First-principles data

crystal	symmetry	system	experimental value	functional	remark	result
TiC (titanium carbide)	-	(001) thin film, ~13 Å thick, outermost Ti replaced by Nb	-	PBE	-	N(E) within ~0.2 eV of EF 0.237 states/eV per atom
IrPtCo2Ni4Si8	Cm	-	-	PW91	-	volume per atom 13 Å^3/atom
intermetallic CoPt2Cu	Pmmm	-	-	PBEsol	-	N(E) within ~0.2 eV of EF 0.893 states/eV per atom; Fermi-surface average of vF 3.445 10⁵ m/s; spin polarisation near the Fermi level -56.61 %; largest local spin magnetic moment μ_spin 1.989 Bohr magnetons
HfNbO4 (hafnium niobium oxide)	P4/mmm	(101) surface plane, 11.6 Å thick layer	-	PBE	-	mean NN distance 2.143 angstrom; separation of the film's two opposite outermost atomic planes 10.24 angstrom; minimum atomic pair distance r_min 2.064 angstrom
SbVC2	R3m	2D slab, 3-layer	-	HSE06	-	computed Eg^dir 1.238 eV
intermetallic CuSn4	Ccce	(110) surface plane, 8.5 Å thick layer	-	PBE	-	surface energy σ 0.4 J/m^2
hcp Cu	P63/mmc	-	Cu (phase not stated): density 8.96 g/cm³ (cubic)	PBEsol	-	cell parameter a 2.523 angstrom; c-axis lattice parameter 4.121 angstrom; theoretical density 9.286 g/cm3; mean NN distance 2.523 angstrom; minimum atomic pair distance r_min 2.523 angstrom
ordered Mg0.2Hg0.8Te	I-4m2	(100) surface plane, 9.2 Å thick layer	-	PBEsol	-	computed Eg^dir 0.779 eV
ordered Si0.5Sn0.25Ge0.25O2	Cmm2	neutral silicon vacancy (V_Si) (site 2 of 2), 24-atom supercell, elemental reference states	-	LAK	doubtful: it includes the strain energy of another functional's geometry	energy of formation 14.2 eV
LaTaO4 (lanthanum tantalum oxide)	C2/c	-	LaTaO4 (Cmc21): volume 13.63 Å³/atom (diffraction)	MACE-MPA-0+D3(BJ) (machine-learned potential)	-	volume per atom 14 Å^3/atom
CoNiSi4 (cobalt nickel silicide)	P4/mmm	(101) surface plane, 6.2 Å thick layer	-	SevenNet-l3i5 (machine-learned potential)	-	surface energy σ 1.3 J/m^2
Ag2PdO2 (silver palladium oxide)	Immm	neutral silver antisite on the palladium site (Ag_Pd), 35-atom supercell, elemental reference states	-	r²SCAN	-	energy of formation 1.0 eV
TiPdGe	P31m	neutral C interstitial, 27-atom cell	-	PBE	-	N(E) within ~0.4 eV of EF 0.587 states/eV per atom
β-Y2Si2O7	C2/m	neutral oxygen vacancy (V_O) (site 2 of 3), 33-atom supercell, elemental reference states	-	SevenNet-l3i5+D3(BJ) (machine-learned potential)	-	energy of formation 6.0 eV
LaScAs2O8	I-4m2	-	-	r²SCAN	-	effective mass of electrons 0.57 m_e
Ba2ZrTiO6	Amm2	Ga substituting for Ti, 1 in 4	-	PBE	-	substitution energy 6.0 eV
HfSnO4 (hafnium tin oxide)	P2_1/m	(010) surface plane, 3.4 Å thick layer	-	PBE	doubtful: it includes the strain energy of another functional's geometry	surface energy σ 0.9 J/m^2
W2MoSi6 (tungsten molybdenum silicide)	C222	(001) surface plane, 13.2 Å thick layer	-	PBE	-	WF 4.2 eV
ordered Sn0.375Si0.125Ge0.5	P3m1	-	-	r2SCANh	-	computed ε(lowest unoccupied) − ε(highest occupied) 0.190 eV
CsLaCdN2 (cesium lanthanum cadmium nitride)	Cmc2_1	(100) surface plane, 7.4 Å thick layer	-	PBEsol	-	mean NN distance 2.381 angstrom; separation of the film's two opposite outermost atomic planes 6.787 angstrom; minimum atomic pair distance r_min 2.108 angstrom
InAlPAs	Pmm2	-	-	r²SCAN	-	bulk modulus 73 GPa
intermetallic FeCo2Pt	Pmmm	neutral cobalt vacancy (V_Co), simulation box of 32 atoms	-	r2SCAN+rVV10	-	N(E) within ~0.4 eV of EF 0.840 states/eV per atom; spin polarisation near the Fermi level -68.10 %; total magnetic moment per cell 54.84 Bohr magnetons; largest local spin magnetic moment μ_spin 3.035 Bohr magnetons
Al2NP	P3m1	(11-20) surface, 5.2 Å film	-	LDA	-	electron affinity χ 4.1 eV
rock salt ZnO	-	-	ZnO (P63mc): volume 11.90 Å³/atom (298 K, diffraction)	PBE	-	volume per atom 10 Å^3/atom
BiSbSTe2	R3m	2D slab, 2-layer	-	PBEsol+D3	doubtful	electron affinity χ 5.5 eV
corundum-type Ga2O3	-	-	Ga2O3 (C2/m): Debye temperature 562 K (single crystal, from elastic constants measured by resonant ultrasound spectroscopy); Ga2O3 (β, C2/m): Poisson's ratio 0.295 (single crystal)	PBE	-	C44 70.95 GPa; νH 0.310; longitudinal acoustic velocity (polycrystalline average) 7.137 km s⁻¹; vt (polycrystal) 3.744 km s⁻¹; θD from elastic constants 577.5 K
intermetallic IrCo2Ni	-	(100) thin film, approximately 10 Å in thickness, {100}-oriented with respect to the parent tetragonal axes	-	PBE	-	N(E) within ~0.2 eV of EF 1.295 states/eV per atom; spin polarisation near the Fermi level -36.20 %; largest local spin magnetic moment μ_spin 1.963 Bohr magnetons
SnAsSe3	-	In substituting for Sn in a sheet, 1 in 6	-	PBEsol	doubtful	total magnetic moment per cell 0.495 Bohr magnetons; largest local spin magnetic moment μ_spin 0.032 Bohr magnetons
TaWMoS6 (tantalum tungsten molybdenum sulfide)	Cm	-	-	r2SCAN+rVV10	-	volume per atom 18 Å^3/atom
alpha-Ti	-	hafnium on a lattice site (Hf_Ti), 1 out of 36	-	PET-OMat-S (machine-learned potential)	-	substitution energy 0.2 eV
intermetallic AgAu2	Immm	(010) surface plane, 6.1 Å thick layer	-	PBEsol	-	WF 5.0 eV
Pb6S5Se	P-3m1	neutral sulfur vacancy (V_S) (site 3 of 3), simulation box of 36 atoms	-	HSE06@PBE	-	computed max. energy gap near EF 0.386 eV; computed ε(lowest unoccupied) − ε(highest occupied) 0.386 eV